BiCu<sub>3</sub>InNi (#156) by PET-OMat-S (machine-learned potential) (remark: doubtful: it relaxed to a cell whose proportions differ from the given one's by over 8%) -> C<sub>44</sub> 11.48 GPa, ν<sub>H</sub> 0.406, longitudinal sound velocity v<sub>l</sub> (polycrystalline) 3.156 km s⁻¹, v<sub>t</sub> (polycrystal) 1.257 km s⁻¹, Debye temperature from elastic constants 165.7 K
SnS2 (Fd-3m) by PBEsol -> electron effective mass m* 0.40 mₑ
C<sub>4</sub>H<sub>7</sub>I<sub>2</sub>NS<sub>2</sub> (#9), under 5 GPa pressure by r2SCAN+D3(BJ) -> lattice parameter a 14.99 Å, lattice parameter b 5.618 Å, unit-cell parameter c 11.55 Å, density ρ 3.349 g/cc, nearest-neighbor distance averaged over all atoms 1.386 Å, shortest I–neighbor distance in the first coordination shell 2.596 Å [experiment: C4H7I2NS2 (Cc): a = 16.121, b = 5.95, c = 13.105 Å (293 K, X-ray diffraction, on the paper's own axes)]
CNVZr (#160) by r2SCAN -> lattice parameter a 3.119 Å, unit-cell parameter c 15.17 Å, density ρ 6.555 g/cc, nearest-neighbor distance averaged over all atoms 2.162 Å, shortest V–neighbor distance in the first coordination shell 2.106 Å, d<sub>max</sub> from V to its first coordination shell 2.174 Å
Al<sub>5</sub>Cr<sub>2</sub>V<sub>2</sub> (#71) by PBEsol -> volume per atom 14 Å³/atom
PPt<sub>8</sub>Sc<sub>2</sub> (#123), under 4.5 GPa pressure by MACE-MPA-0 (machine-learned potential) -> volume per atom 16 Å³/atom
CFe<sub>2</sub>Ga (#194) by r2SCAN (remark: not the ground state) -> K<sub>0</sub> 184 GPa
Cs2BaCd2Se4 (C2/m) by PBEsol (remark: doubtful) -> harmonic mean of the directional hole effective masses 1.149 mₑ
CsF<sub>3</sub>Zn (#221) by r2SCAN -> volume per atom 15 Å³/atom
AlY<sub>4</sub>Zn<sub>2</sub> (#166) by MACE-MPA-0 (machine-learned potential) (remark: without LO-TO splitting) -> top zone-centre optical mode 215 cm-1
ClHSTi (#160), under biaxial strain of -1.6% in the (0001) plane by CHGNet 0.3.0+D3(BJ) (machine-learned potential) -> volume per atom 14 Å³/atom
CrTe<sub>2</sub> (#58), under biaxial strain of +0.5% in the (001) plane by PBEsol+DMFT (remark: not the ground state) -> calculated band gap 0.0 eV